AlZnPt2Y (I-4m2) by r2SCAN meta-GGA → mean atomic volume 18.2 Å³ per atom
Mg4CeN4 (C2/m) by r2SCAN meta-GGA → mean atomic volume 13.4 Å³ per atom
ordered Sc3In0.75Ga0.25 (P4/mmm) by r2SCAN meta-GGA → mean atomic volume 22.7 Å³ per atom
Ca2BaS3 (P-3m1) by r2SCAN+rVV10 → mean atomic volume 25.9 Å³ per atom
Al2V4CN (P-3m1) by r2SCAN meta-GGA → mean atomic volume 11.7 Å³ per atom
GaZn2Pt4Ti (P4/mmm) by r2SCAN meta-GGA → mean atomic volume 14.7 Å³ per atom
AmCu3SrBaO7 (Pmm2) by r2SCAN+U → mean atomic volume 13.2 Å³ per atom
CrCsBr3 (C2/c) by r2SCAN+U+rVV10 → mean atomic volume 31.5 Å³ per atom [experiment: CrCsBr3 (P63mc): volume 32.44 Å³/atom (diffraction)]